Pd6AuBi (Fm-3m) / r²SCAN / volume: 16 Å³/atom
MnCa2O4 (I4/mmm) / r²SCAN+U+rVV10 / net moment: 0.0 μB/atom
Ta2WNiSe (P4/nmm) / r²SCAN+rVV10 / density: 13.62 g/cm³ / energy above competing phases: 115 meV/atom / cohesive energy: 6.87 eV/atom / states at Fermi level: 0.43 per eV per atom
(111)-oriented Re2Lu surface (Fd-3m) / r²SCAN / surface energy: 2.5 J/m2
MnCo3N (P4/mmm) / r²SCAN / density: 7.60 g/cm³ / cohesive energy: 4.50 eV/atom / states at Fermi level: 0.66 per eV per atom
NaCrN2 (I-42d) / r²SCAN+rVV10 / energy of formation: -0.5 eV/atom
CeNa2O3 (Cmmm), non-spin-polarized / r²SCAN / density: 4.38 g/cm³ / cohesive energy: 5.10 eV/atom
W2PuO7 (Cmc2_1) / r²SCAN / volume: 13 Å³/atom
MnMg3O4 (Pm-3m) / r²SCAN+rVV10 / largest atomic moment: 4.07 μB / magnetisation: 0.00 T / lead of parallel spins over the best other order: -123 meV per magnetic atom
Rb2Te (P-1) / HSE / calculated band gap: 1.8 eV; vs experiment: Rb2Te (phase not stated): band gap 3.3 eV
CoSrO3 (P6_3/mmc) / r²SCAN+U / volume: 12 Å³/atom; vs experiment: CoSrO3 (Pm-3m): volume 11.23 Å³/atom (diffraction)
NbBeF6 (C2/m) / r²SCAN+rVV10 / energy of formation: -3.3 eV/atom